{"formula": "wurtzite boron monophosphide", "sg": "P6₃mc, #186", "case": "+2% uniaxial strain along [11-20]", "xc": "r2SCANh", "calculated smallest direct gap [eV]": 3.250, "experiment": "BP (F-43m): smallest direct gap 4.25 eV (film, photo- and electroreflectance)"}
{"formula": "MgF2", "sg": "Pa-3", "case": "at 2 GPa", "xc": "r2SCAN", "calculated smallest direct gap [eV]": 8.200, "experiment": "MgF2 (P42/mnm) at ambient pressure: band gap 12.4 eV (reflectance)"}